Calculated properties

orthorhombic ordered Cs2GeCl2I0.5Br1.5 [Amm2, No. 38] by MACE-MPA-0 (machine-learned potential) (remark: without LO-TO splitting) → highest Γ-point phonon frequency 263 cm-1
orthorhombic La3Ni2Sn7 [Cmmm, No. 65], [010] axis strained uniaxially by -1.6% by r2SCAN (remark: doubtful) → strain energy 2.512 meV/atom
monoclinic Na5AgAs2S8 [Pm, No. 6], [010] axis strained uniaxially by +0.75% by PBEsol (remark: doubtful) → mh* (harmonic average over directions) 1.403 m₀
rhombohedral TlLi2BiCl6 [R-3, No. 148] by SevenNet-0 (machine-learned potential) → lowest optical phonon frequency at Γ (imaginary shown as negative) 32.85 cm-1
Ti2NiSi2 [P4/mbm] by LDA → density of electronic states g(E) within roughly 0.2 eV on either side of the Fermi level 0.583 states/eV per atom
hexagonal ordered GaTe0.5Se0.5 [P63mc, No. 186] by PET-MAD-S 1.6+D3(BJ) (machine-learned potential) → lowest optical phonon frequency at Γ (imaginary shown as negative) 18.44 cm-1
monoclinic Y4PSe2S [P2/m, No. 10] by MACE-MPA-0 (machine-learned potential) → lowest optical phonon frequency at Γ (imaginary shown as negative) 87.66 cm-1
antiperovskite La3InN [Pm-3m], +4.5% biaxial strain in the (001) plane by r2SCAN → average volume per atom 29 Å³ per atom; vs experimental value: unstrained La3InN (Pm-3m): volume = 26.96 Å³/atom (diffraction)
tetragonal RhCuIn3 [I4mm, No. 107] by r2SCAN → calculated electronic band gap 0.0 eV
WReSeS3, two-dimensional structure, uniaxial strain of +2% parallel to the shortest primitive vector, no Poisson relaxation by TASK → density of electronic states g(E) within roughly 0.2 eV on either side of the Fermi level 0.514 states/eV per atom
anosovite-type Ta3N5, +0.5% (100) biaxial strain by HSE06 → calculated minimum direct energy gap 2.451 eV
LaAu4In2 [I4/mmm] by r2SCAN → heat of formation -0.6 eV per atom